{"compound": "CuYSi", "space_group": "P6₃/mmc", "experiment": "volume = 18.49 Å³/atom (diffraction)", "method": "PBEsol", "volume [Å³/atom]": 18.0}
{"compound": "LiOH·3H₂O", "space_group": "P6₃", "method": "r2SCAN+D4", "volume [Å³/atom]": 7.0}
{"compound": "UO₃", "space_group": "Pnma", "experiment": "UO3 (Pm-3m): volume = 18.06 Å³/atom (diffraction)", "method": "r2SCAN", "volume [Å³/atom]": 14.0}
{"compound": "InRu₃Ba₂", "space_group": "R3̄m", "method": "r2SCAN", "volume [Å³/atom]": 22.2}